PBE gives Hg2SeTe in R3m (-2% uniaxial strain along [0001]) an average transverse strain of 0.577 %.
PBE predicts that zinc-blende GaSb in F-43m has an arithmetic mean of the Voigt and Reuss shear moduli of 28.69 GPa, an E_VRH of 70.86 GPa, a single-crystal elastic constant C11 of 72.01 GPa, a single-crystal elastic constant C12 of 30.85 GPa, a single-crystal elastic constant C44 of 35.84 GPa and a Poisson's ratio from the Hill-averaged bulk and shear moduli of 0.235. When it is measured, the shear modulus is 34.2 GPa (isotropic average of measured elastic constants), the Young's modulus is 85 GPa (polycrystal, 298 K), the C11 is 88.4 GPa (cubic, single crystal), the C12 is 40 GPa, the C44 is 43.2 GPa (cubic) and the Poisson's ratio is 0.248 (isotropic average of measured elastic constants).
PBEsol predicts that Y3ScIn4Ga4N12 in P3m1 has a volume per atom of 11.8 Å^3/atom.
PBE gives NiCdSe2 in #160 a density of states within about 0.2 eV of the Fermi energy of 0.788 states/eV per atom, a mean carrier speed at the Fermi energy of 3.155 10⁵ m/s, a spin polarization ratio near the Fermi energy of -28.34 % and a largest local magnetic moment (spin contribution) of 0.687 μB.
Tersoff (force field) gives Ge2Si3 in #160 (-2.4% biaxial strain in the (0001) plane) a strain-induced change in total energy of 15.92 meV atom⁻¹ and an average in-plane stress (σxx + σyy)/2 (tensile > 0) of -5.198 GPa.
PET-OMAD-S (machine-learned potential) predicts that Cd3PAs in Pmm2 has an arithmetic mean of the Voigt and Reuss shear moduli of 20.27 GPa and an E_VRH of 54.13 GPa.
PBE+D3(BJ) predicts that Bi2SSeTe in #160 has a volume per atom of 28.9 Å^3/atom.
Tersoff (force field) gives Ge5Si in #164 (-1% biaxial strain in the (0001) plane) (remark: without LO-TO splitting) a highest phonon wavenumber at q = 0 (without LO–TO splitting) of 434 1/cm.
PBE gives VTaO5 in #8 (on the lattice of TaNbO5) a calculated Eg (direct) of 1.586 eV.
r2SCAN gives SbVS4 in #156 (-3% biaxial strain in the (0001) plane) a density of states within about 0.2 eV of the Fermi energy of 0.444 states/eV per atom, a spin polarization ratio near the Fermi energy of 48.89 % and a largest local magnetic moment (spin contribution) of 1.275 μB.
PBE+D3(BJ) gives ReVMo2S8 in #25 (-1.2% biaxial strain in the (010) plane) a density of states within about 0.4 eV of the Fermi energy of 0.398 states/eV per atom, a strain-induced change in total energy of 3.654 meV atom⁻¹ and an average in-plane stress (σxx + σyy)/2 (tensile > 0) of -2.780 GPa.
PBEsol predicts that L12 GaFe3 in #221 has a density of states within about 0.2 eV of the Fermi energy of 0.517 states/eV per atom, a mean carrier speed at the Fermi energy of 2.614 10⁵ m/s, a spin polarization ratio near the Fermi energy of -10.69 % and a largest local magnetic moment (spin contribution) of 2.303 μB. Measurements on GaFe3 (Fm-3m) find an ordered moment of 2.18 μB (for Fe, 298 K, site D).
RPBE predicts that a 2D slab of Bi2Sb2SeTe2S3 has an electron affinity χ of 4.79 eV.
rev-vdW-DF2 predicts that MnO2 in Pnnm has a net magnetic moment μ of 0.00 μ_B/atom.
PBE gives MoHfO5 in #31 (at 2 GPa) a volume per atom of 14.4 Å^3/atom.
PBEsol+D3 gives ZnMgCl4 in #10 a volume per atom of 20.8 Å^3/atom.
PBEsol predicts that GeSi11 in #5 (+2.25% shear strain between [100] and [010]) has a hole conductivity effective mass (directional harmonic mean) of 0.203 m0.
PBE predicts that Al3InP2As2 in #6 (+1.6% biaxial strain in the (001) plane) has an a-axis lattice constant of 7.115 Å, a unit-cell parameter b of 4.110 Å, a c-axis length of 6.986 Å, a mass density of 3.521 g/cc, a nearest-neighbor distance averaged over all atoms of 2.463 Å and a shortest Al–neighbor distance in the first coordination shell of 2.425 Å.
PBE gives AlGa2ScO6 in #146 a calculated E_gap of 3.77 eV.
PET-OMat-S+D3(BJ) (machine-learned potential) predicts that GaIn3N4 in #215 (+0.75% biaxial strain in the (001) plane) has a strain-induced change in total energy of 0.855 meV atom⁻¹ and an average in-plane stress (σxx + σyy)/2 (tensile > 0) of 1.244 GPa.
GFN1-xTB (tight binding) gives Co3RuSi8 in #166 (at 2 GPa) a volume per atom of 14.2 Å^3/atom.
PBEsol predicts that ScNi in #221 (-1.5% biaxial strain in the (001) plane) has a volume per atom of 15.0 Å^3/atom. Experimentally, unstrained ScNi (Pm-3m) has a volume of 15.94 Å³/atom (diffraction).
LAK predicts that WVN2 in #25 (-1.6% uniaxial strain along [001]) has a volume per atom of 9.5 Å^3/atom.
PBEsol predicts that SnZn2SiO6 in #146 has a hole conductivity effective mass (directional harmonic mean) of 2.732 m0.
PET-OMat-S (machine-learned potential) predicts that YScN2 in Imma has a S-wave velocity of the polycrystalline material of 5.034 km s⁻¹ and a θD^el of 700.3 K.
GW (G₀W₀@PBE) predicts that rutile TiO2 in P42/mnm has a calculated Eg (direct) of 3.039 eV. When it is measured, the smallest direct gap is 3.2 eV (rutile).
PBE predicts that Ti2ZrHfSi4 in #6 (+3% uniaxial strain along [001]) has a volume per atom of 16.5 Å^3/atom.
r2SCAN gives HgCdSTe in #25 (-1% biaxial strain in the (001) plane) (remark: doubtful: the gap is so narrow that the bands may be crossed or inverted) a calculated Eg (direct) of 0.113 eV.
r2SCAN predicts that AgTi2 in #139 (remark: without LO-TO splitting) has a highest phonon wavenumber at q = 0 (without LO–TO splitting) of 294 1/cm.
LDA predicts that a 2D slab of Sb2Te3 (+2% biaxial strain in its plane) has a calculated Eg (direct) of 0.831 eV.
PBE predicts that Cr3Ge in Pm-3m (-2.25% biaxial strain in the (111) plane) has a volume per atom of 12.1 Å^3/atom.
PBE0@PBE predicts that tetragonal PbO (+1.5% biaxial strain in the (001) plane) has a calculated E_gap of 2.83 eV. Measurements on unstrained PbO (tetragonal, P4/nmm) find a band gap of 1.9 eV (indirect).